Computed values

[HSE06+D3(BJ)] SeO3 (space group P-421c), at 2 GPa: calculated smallest direct gap = 4.311 eV
[DD-PBE0] orthorhombic ScAgHfS4 (space group Imma), -3% uniaxial strain along [010]: calculated band gap = 1.42 eV
[PBEsol] rhombohedral RbBrI6 (space group R-3m), on the lattice of KBrI6: mean electron effective mass = 0.22 m_e
[PBEsol] NpN2 (space group Fm-3m): elastic constant C12 = 145.6 GPa, elastic constant C44 = 73.96 GPa, largest spin moment on one atom = 1.067 μB, Poisson's ratio (Hill average) = 0.323, longitudinal speed of sound in a polycrystal = 5.640 km/s, transverse speed of sound in a polycrystal = 2.884 km/s
[r2SCAN+rVV10] CaAl2ZrO6 (space group R32): calculated band gap = 4.22 eV
[PET-MAD-S 1.6+D3(BJ) (machine-learned potential)] tetragonal AgYF4 (space group P4/mmm): bulk modulus = 90 GPa
[HISS+SOC] MoPtGa (space group Cmmm) (remark: doubtful: it relaxed to a cell whose proportions differ from the given one's by over 8%): volume = 14.9 Å³/atom
[HSE06] orthorhombic Mo2NiPt (space group Pmm2), at 2 GPa: calculated band gap = 0.00 eV
[r2SCAN+rVV10] monoclinic TiMo2S8 (space group C2/m): mean distance from the Ti site to its 6 nearest neighbours = 2.410 Å
[r2SCAN] tetragonal CoCuSn (space group I4mm), at 8 GPa: net magnetic moment = 0.26 μB/atom
[PBEsol] orthorhombic Co4PtCu (space group Pmm2): volume = 11.5 Å³/atom
[PBEsol+DMFT] orthorhombic FeCu2 (space group Fmmm), +1.5% biaxial strain in the (001) plane, other dimensions held (remark: not the ground state): largest lasting moment of a d shell in the paramagnet = 2.161 μB, largest instantaneous moment of a d shell = 2.513 μB
[LDA] cubic MnRhCoGe (space group F-43m): net magnetic moment = 1.24 μB/atom; vs expt.: saturation moment per atom 1.225 μB (LiMgPdSn-type (Y-type) cubic Heusler, 5 K, vibrating sample magnetometry up to 50 kOe)
[HSE12s] orthorhombic ScInSi2O7 (space group Imma), -1% biaxial strain in the (001) plane: calculated band gap = 5.05 eV
[PET-MAD-S 1.6 (machine-learned potential)] InB3N2As2 (space group Cm), at 3 GPa: volume = 13.4 Å³/atom
[PBEsol] monoclinic WMoP2As2 (space group Cm), +2.25% biaxial strain in the (010) plane: calculated band gap = 0.00 eV